First-principles data

r2SCAN+D3(BJ)-ATM run on ScBN₂ in R-3m, no. 166 finished: lowest ω_opt(Γ) (< 0 if imaginary) = -536.2 cm-1, mean electronic dielectric constant ε_∞ = 9.835
DFT (PBEsol) run on Mg₂SiO₄ in Pbam, no. 55 finished: crystal density = 3.777 g/cc, mean NN distance = 1.869 Å, a = 5.005 Å, cell parameter along the b axis = 8.780 Å, unit cell dimension c = 2.815 Å, min. NN distance for Mg = 2.048 Å; vs experiment: Mg2SiO4 (Pnma): density 3.2 g/cm³ (theoretical density)
DFT (PBEsol) run on Pd₃Ni₄ intermetallic in R3m, no. 160, FM finished: calculated bandgap = 0.00 eV
SevenNet-l3i5 (machine-learned potential) run on SrPbNb2O6 in P4/mmm finished: cell volume per atom = 13.8 Å^3/atom
DFT-LDA run on InGaS2 in P63mc finished: calculated bandgap = 0.96 eV
DFT (PBEsol) run on Mn₂CuAl intermetallic in Pmmm, no. 47, +0.75% shear, axes [010] and [100] (remark: doubtful) finished: shear stress τ = 0.957 GPa
r2SCAN meta-GGA run on ordered Si₃.₅Ge₀.₅C₃ in Cm, no. 8, pressure: 8 GPa finished: longest Si–X distance (X = first-shell neighbor) = 2.280 Å, volume change = -5.611 %
r2SCAN meta-GGA run on ordered Ta₀.₂₅Nb₀.₇₅P in Pmm2, no. 25, (010) plane strained biaxially by +1.2% finished: calculated bandgap = 0.00 eV
AM05 run on SrC₂-I finished: cell volume per atom = 18.8 Å^3/atom; vs experiment: volume 19.09 Å³/atom (diffraction)
vdW-DF2 run on strontium bismuth tantalum oxide (Sr₂BiTaO₆) in Pmm2, no. 25 finished: cell volume per atom = 18.1 Å^3/atom
MACE-MPA-0 (machine-learned potential) run on Sc2CdS4 in Fd-3m finished: heat of formation = -1.57 eV/atom
DFT (PBEsol) run on ordered Hf₀.₄Zr₀.₆O₂ in I4/mmm, no. 139, (001) plane strained biaxially by +2.4% finished: cell volume per atom = 11.1 Å^3/atom
r2SCAN meta-GGA run on PtCu6 in R-3m, at 10 GPa finished: a = 2.576 Å, unit cell dimension c = 42.68 Å, crystal density = 11.71 g/cc, mean NN distance = 2.482 Å, shortest Cu–X distance (X in the first shell) = 2.464 Å, longest Cu–X distance (X = first-shell neighbor) = 2.643 Å
DFT (PBE) run on ordered Si₀.₃₇₅Ge₀.₆₂₅ in P-43m, no. 215 finished: cell volume per atom = 22.4 Å^3/atom
MACE-MPA-0 (machine-learned potential) run on calcium lead phosphide (Ca₂PbP₂) in P-4m2, no. 115 (remark: doubtful: the cell is unstable against strain in DFT) finished: C11 = 79.63 GPa, C12 = 37.89 GPa, C13 = 29.42 GPa, C33 = 85.18 GPa, C44 = -3.76 GPa
PET-OMAD-S (machine-learned potential) run on HfGeSi₂O₈ in Pmmm, no. 47, +3.6% uniaxial strain parallel to [100] finished: cell volume per atom = 9.6 Å^3/atom